Calculated properties

CoNiZnSn (space group P4mm, No. 99) (+2.4% biaxial strain in the (001) plane) was studied in GGA-PBE, where its volume per atom equals 14.2 Å3/atom.
Pb2HfTiO6 (space group P4/mmm, No. 123) was studied in r²SCAN, where its volume per atom equals 13.2 Å3/atom.
Within GGA-PBEsol, Li2Fe2PAs (space group P4mm, No. 99) is found to have a volume per atom of 13.7 Å3/atom.
Within SevenNet-l3i5 (machine-learned potential), PdNi7Ge7Si (space group Pm, No. 6) (-0.8% biaxial strain in the (001) plane) is found to have a volume per atom of 13.8 Å3/atom.
Within PET-MAD-S 1.6 (machine-learned potential), Ge2BiSbTe5 (space group Cm, No. 8) (-0.8% biaxial strain in the (001) plane) is found to have a volume per atom of 32.3 Å3/atom.
Within DFT-LDA, Ge3SeTe2 (space group P-3m1) is found to have a volume per atom of 23.8 Å3/atom.
Within r²SCAN, rock-salt InN (space group Fm-3m) is found to have a volume per atom of 12.7 Å3/atom. In the lab, InN (P63mc) shows a volume of 15.39 Å³/atom (diffraction).
ordered GaP0.6As0.4 (space group Cm, No. 8) was studied in GFN1-xTB (tight binding), where its volume per atom equals 23.0 Å3/atom.
HCoSe2 (space group Cmcm) (at 2.5 GPa) was studied in PET-OMat-S (machine-learned potential), where its volume per atom equals 16.3 Å3/atom.
HfWO5 (space group Pmma, No. 51) (at 10 GPa) was studied in WC, where its volume per atom equals 12.0 Å3/atom.
Sr3CoFe2O6 (space group P4/mmm, No. 123) was studied in r2SCAN+rVV10, where its volume per atom equals 13.3 Å3/atom.
ordered CoGe0.25Si0.75 (space group P2_1, No. 4) was studied in GGA-PBEsol, where its volume per atom equals 11.0 Å3/atom.
AuGaS2 (space group C2/m, No. 12) was studied in GGA-PBE, where its volume per atom equals 18.4 Å3/atom.
Within GGA-PBEsol, L12 Pt3Pb is found to have a volume per atom of 16.8 Å3/atom. In experiments on Pt3Pb (Pm-3m), the volume is 16.71 Å³/atom (diffraction).
Within PET-MAD-S 1.6 (machine-learned potential), Ti3Nb3Al2C4 (space group P3m1, No. 156) (-2% uniaxial strain along [11-20]) is found to have a volume per atom of 12.8 Å3/atom.
ordered Mg0.625Cd0.375S (space group P222, No. 16) was studied in GGA-PBEsol, where its volume per atom equals 23.3 Å3/atom.